We ran PBEsol on CaHgBi in F-43m (on the lattice of CaAuBi) (remark: without LO-TO splitting) and found that its highest optical phonon frequency at Γ is 184 cm-1. We ran MACE-MPA-0 (machine-learned potential) on Cr3N7Zr4 in C2/m, No. 12 (under uniaxial strain of -3% in the [100] direction) and found that its volume is 11 Å³ per atom. We ran PBE on GaIn3P4 in P-43m, No. 215 and found that its cell parameter a is 5.844 Å, its theoretical density is 4.477 g/cm3 and its average nearest-neighbor distance is 2.477 Å. We ran rVV10 on HfPdSe4 in P2/m, No. 10 (remark: doubtful) and found that its N(E) within ~0.2 eV of EF is 0.250 states/eV per atom. When O4Sn3Zn in P4mm, No. 99 (external pressure of 6 GPa) is calculated with rVV10, the direction-averaged hole mass mh (harmonic mean) is 1.378 m₀. When Al0.75Ga0.25N (alloy, wurtzite, P63mc) is measured, the band gap is 5.25 eV (film, 300 K, deep-UV photoluminescence). We ran PBEsol+D3 on Al3GaN4 in P-4m2, No. 115 (external pressure of 5 GPa) and found that its calculated electronic band gap is 3.2 eV. When GePt4Si3 in R3m, No. 160 is calculated with PBEsol, the N(E) within ~0.2 eV of EF is 0.236 states/eV per atom. When SnZnO2 in P4mm is calculated with r²SCAN+rVV10, the conduction-band effective mass is 0.52 m₀. We ran PET-OMAD-S+D3(BJ) (machine-learned potential) on N2Sr2Zn in I4/mmm, No. 139 (+1% equibiaxial strain in (100)) and found that its E_strain is 1.715 meV/atom and its average in-plane stress (σxx + σyy)/2 (tensile > 0) is 1.510 GPa. We ran PBEsol on Bi2Br3P3Sb2 in Cm, No. 8 and found that its theoretical density is 5.702 g/cm3, its average nearest-neighbor distance is 2.596 Å, its cell parameter a is 21.12 Å, its b-axis length is 3.803 Å, its c lattice constant is 7.274 Å and its β (conventional cell) is 97.70 deg. When a sheet of MoO6W is calculated with PBE, the cell parameter a is 3.724 Å, the b-axis length is 3.852 Å, the average nearest-neighbor distance is 1.786 Å, the out-of-plane distance between the outermost atoms is 6.439 Å, the shortest O–X distance (X in the first shell) is 1.679 Å and the maximum distance from O to its first-shell neighbors is 2.042 Å. We ran rev-vdW-DF2 on As2Ge2STe4 in R3m, No. 160 (+2% equibiaxial strain in (0001)) and found that its cell parameter a is 4.111 Å, its c lattice constant is 50.22 Å, its theoretical density is 5.675 g/cm3, its average nearest-neighbor distance is 2.806 Å, its shortest As–X distance (X in the first shell) is 2.847 Å and its maximum distance from As to its first-shell neighbors is 3.045 Å. We ran LDA on Bi3GeScSe7 in P3m1, No. 156 ([0001], [11-20] shear strain component = +1.8%) and found that its calculated electronic band gap is 0.6 eV. Experiment gives unstrained GaS (P63/mmc) a volume of 21.57 Å³/atom (diffraction). When beta-GaS in P63/mmc (+0.75% uniaxial strain along [1-100]) is calculated with PBE+D3(BJ), the volume is 22 Å³ per atom. We ran MACE-MPA-0 (machine-learned potential) on Co3Cu4Pt in P3m1, No. 156 (+2.4% equibiaxial strain in (0001)) and found that its E_strain is 14.29 meV/atom and its average in-plane stress (σxx + σyy)/2 (tensile > 0) is 7.302 GPa. We ran PBE on HfSi8Ti3 in Amm2, No. 38 and found that its formation energy per atom is -0.6 eV/atom. We ran PET-MAD-S 1.6 (machine-learned potential) on Hf2N4NbTa in P-6m2, No. 187 (ordered, space group P-6m2, 20% unlike pairs) and found that its bulk modulus is 243 GPa. When CSiSnZr in Pmm2, No. 25 is calculated with PBE, the formation energy per atom is 0.3 eV/atom. When Mn3Pt in Pm-3m, No. 221 is calculated with PET-OMat-S (machine-learned potential) (remark: not the ground state), the volume is 13 Å³ per atom. When Ba2O9SrTi3 in P-3m1, No. 164 is calculated with PBEsol (remark: without LO-TO splitting), the highest optical phonon frequency at Γ is 767 cm-1. When Cd3OSi in Pm-3m, No. 221 is calculated with SevenNet-l3i5 (machine-learned potential), the VRH shear modulus G is 9.63 GPa, the Hill Young's modulus EH is 27.54 GPa, the C11 is 112.8 GPa, the C12 is 41.69 GPa, the C44 is 2.29 GPa and the Poisson's ratio (Hill) is 0.430. When IrMo (Pmma) is measured, the volume is 14.64 Å³/atom (diffraction). We ran RPBE on IrMo in P-3m1, No. 164 and found that its volume is 15 Å³ per atom. We ran PBEsol on calcium chloride in Fm-3m, No. 225 ((001) in-plane biaxial strain of +3%, no out-of-plane cell relaxation) (remark: without LO-TO splitting) and found that its highest optical phonon frequency at Γ is 192 cm-1. When HfN2Ti in P-6m2, No. 187 ([11-20], [1-100] shear strain component = +2.25%) is calculated with LDA, the N(E) within ~0.2 eV of EF is 0.283 states/eV per atom.